DFT (PBEsol) predicts that Ca3In3Sn2 (Cmcm) has a bulk modulus B of 42 GPa.
HSE12s predicts that ruthenium dinitride (Pnnm) has an average DOS within approximately ±0.4 eV of the Fermi level of 0.220 states/eV per atom.
SCAN gives neutral Ti_Ni in TiPdNiAl (F-43m) (32 atoms per supercell) (remark: doubtful: the run may have ended in a false, metastable or unconverged electronic or spin state) an average DOS within approximately ±0.4 eV of the Fermi level of 0.770 states/eV per atom, a spin polarization near the Fermi level of -3.28 %, a net magnetic moment of the simulation cell (spin only) of 1.31 μB and a largest local magnetic moment (spin contribution) of 0.489 μB.
DFT-LDA gives Ti2SnN (P63/mmc) an average DOS within approximately ±0.2 eV of the Fermi level of 0.732 states/eV per atom.
HSE06 hybrid DFT predicts that Na substituting for Ba (site 2 of 2) in Ba3HfSn2O9 (P-3m1) (1 in 9) has a calculated maximum bandgap in the neighbourhood of the Fermi energy of 4.198 eV, a calculated HOMO-LUMO gap of 0.000 eV and a largest local magnetic moment (spin contribution) of 0.047 μB.
SevenNet-0 (machine-learned potential) gives Mn_Ag in stannite silver zinc tin sulfide (on 1 of 8 sublattice sites) a substitution energy E_sub of -0.86 eV.
PET-MAD-S 1.6 (machine-learned potential) gives In3GaAsSb3 (Cm) an atomic volume of 31.8 Å³ per atom.
PET-OMat-S (machine-learned potential) predicts that TaWMo4 (Cmmm) has a Hill shear modulus of 111.1 GPa, a polycrystalline Young's modulus (Hill) of 290.4 GPa, a Poisson's ratio (Voigt–Reuss–Hill average) of 0.307, an aggregate compressional wave velocity V_P of 5.582 km s⁻¹, a polycrystalline transverse sound velocity of 2.947 km s⁻¹ and a Debye characteristic temperature from elastic data of 387.7 K.
r2SCAN meta-GGA gives Zn_Al (site 2 of 3) in ScGa3Al3N7 (Cm) (on 1 of 9 sublattice sites) a length of lattice vector a of 10.55 angstrom, a unit-cell parameter b of 3.191 angstrom, a unit-cell edge length c of 9.549 angstrom, an average bond length at the dopant site (4 nearest neighbors) of 2.028 angstrom and a per-atom volume change ΔV/V_0 of 0.716 %.
N12 predicts that Ta4WMo (P4/mmm) has a calculated band gap of 0.00 eV.
SOGGA gives Ti8NiIrCo2 (I4/mmm) an average DOS within approximately ±0.4 eV of the Fermi level of 0.888 states/eV per atom, a spin polarization near the Fermi level of 0.01 % and a largest local magnetic moment (spin contribution) of 0.350 μB.
r2SCAN meta-GGA gives Co_Ni (next to 2 Ag, 4 Cu, 4 Ni and 2 Sn) in Ni8AgCu4Sn3 (Pmmm) (on 1 of 16 sublattice sites) a substitution energy E_sub of 0.82 eV.
DFT (PBEsol) predicts that a sheet of SrO4Cl2 has an electron affinity χ of 2.00 eV.
MGGAC gives LaScPd2 (P4/mmm) a calculated band gap of 0.00 eV.
DFT (PBEsol) predicts that Co4ZnSi3 (R3) has a length of lattice vector a of 6.209 angstrom and a unit-cell edge length c of 7.827 angstrom.
r²SCAN+SOC gives Ta substituting for Zr (next to 2 C and 4 N) in Hf3Zr3CN3 (P1) (1 in 9) (remark: doubtful: it includes the strain energy of another functional's geometry) a substitution energy E_sub of 1.29 eV.
mBEEF gives Ba3Mg3In2Ge (P-62m) an atomic volume of 33.1 Å³ per atom.
HSE06 hybrid DFT predicts that the (010) surface of Bi3PS3 (P21/m) (6.1 Å film) has a WF of 4.76 eV.
r2SCAN meta-GGA gives P substituting for B (3-fold site) in UNiB4 (I4/mmm) (1 in 32) (remark: doubtful: it includes the strain energy of another functional's geometry) a substitution energy E_sub of 0.34 eV.
vdW-DF predicts that FeIr2Pd (R-3m) has a net magnetic moment μ of 0.58 μ_B/atom.
HSEsol predicts that Sb_Te in Ga2TeSe (P-6m2) (on 1 of 8 sublattice sites) (remark: doubtful) has a calculated maximum bandgap in the neighbourhood of the Fermi energy of 0.331 eV, a net magnetic moment of the simulation cell (spin only) of 0.499 μB and a largest local magnetic moment (spin contribution) of 0.108 μB. When GaTe0.5Se0.5 (alloy, monoclinic, C2/m) is measured, the band gap is 1.8 eV (nanostructure, photoluminescence).
r2SCAN meta-GGA predicts that the Ti3MoCo2(101) surface (P4/mmm) (8.6 Å slab) has an average DOS within approximately ±0.2 eV of the Fermi level of 0.998 states/eV per atom.
HSE06 hybrid DFT predicts that the (11-20) surface of Al4PAs3 (P3m1) (6.0 Å film) has a calculated minimum vertical band gap of 1.823 eV.
DFT (PBEsol) gives a neutral Ru vacancy in TaRu2Fe (Fm-3m) (32-atom cell, from the pure elements) a ΔE_f of 2.00 eV.
r²SCAN+D3(BJ) predicts that a sheet of Re2STe3 (P-1) (1 layer) has a cleaving energy of 0.41 J/m^2.
DFT (PBEsol) gives Cl_O in KBa2BiO (P2/m) (on 1 of 6 sublattice sites) a substitution energy E_sub of 1.42 eV.
HSE06 hybrid DFT predicts that the Sc4Ir2Rh(0001) surface (R-3m) (14.6 Å slab) (remark: doubtful: it includes the strain energy of another functional's geometry) has a γ_surf of 1.15 J/m^2.
DFT (PBEsol) predicts that the MgCdSe2(11-20) surface (R-3m) (3.9 Å slab) has an ionization potential (IP) of 5.29 eV.
DFT (PBEsol) predicts that Sb_Sn (site 1 of 2) in GdRu4Sn6 (I-42m) (16.7% Sb-doped) has a spin polarization near the Fermi level of -17.48 %, a net magnetic moment of the simulation cell (spin only) of 6.997 μB and a largest local magnetic moment (spin contribution) of 6.978 μB.
DFT-LDA predicts that neutral V_Mg in Mg3Zn4O7 (R3) (28 atoms per supercell) has a net magnetic moment of the simulation cell (spin only) of 2 μB and a largest local magnetic moment (spin contribution) of 0.258 μB.
HSE06 hybrid DFT predicts that AuAg2In (I4/mmm) has a calculated band gap of 0.00 eV.
DD-RSH-CAM predicts that neutral V_O (site 3 of 6) in Na4NiTeO6 (P-1) (48 atoms per supercell) has a calculated maximum bandgap in the neighbourhood of the Fermi energy of 4.501 eV, a calculated HOMO-LUMO gap of 4.501 eV, a net magnetic moment of the simulation cell (spin only) of 8 μB and a largest local magnetic moment (spin contribution) of 1.828 μB.